First-principles data

InAgTe2 in P-4m2 by r2SCAN+rVV10 → volume per atom 33.5 A^3/atom [experiment: InAgTe2 (I-42d): volume 33.02 Å³/atom (diffraction)]
ZrHfGe4 in Amm2 by r2SCAN meta-GGA → volume per atom 18.0 A^3/atom
chalcopyrite SnBeAs2 in I-42d by evGW0 → computed E_gap 1.56 eV
Hf2FeGe2 in C2/m by r2SCAN meta-GGA → magnetic moment 0.00 Bohr magnetons per atom
alpha-Al2O3 by GW (G0W0@r2SCAN) → computed E_gap 9.64 eV [experiment: band gap 8.8 eV (α, 300 K)]
Pt3CaO6 in Cmmm, (021) slab by r2SCAN meta-GGA → VBM depth below vacuum 5.22 eV
alpha-SnO in P4/nmm by r2SCAN+rVV10 → volume per atom 17.2 A^3/atom [experiment: volume 18.13 Å³/atom (296 K, diffraction)]
SrAu2GeSe4 in I222 by r2SCAN+rVV10 → G-modulus 10 GPa, Young's modulus (Y) 27 GPa
Bi8Ga15CoP8 in C2, (22-1) slab by r2SCAN+rVV10 → surface energy 0.73 J m-2
PbSi3 in P-4m2 by r2SCAN+rVV10 → formation enthalpy 0.29 eV atom⁻¹
Zr3N in P6322, (11-22) slab by r2SCAN meta-GGA → work function 3.13 eV
Mo3Y2O12 in C2/c by DD-r2SCANH with spin-orbit coupling → DD-r2SCANH minimum direct gap minus fundamental gap 0.05 eV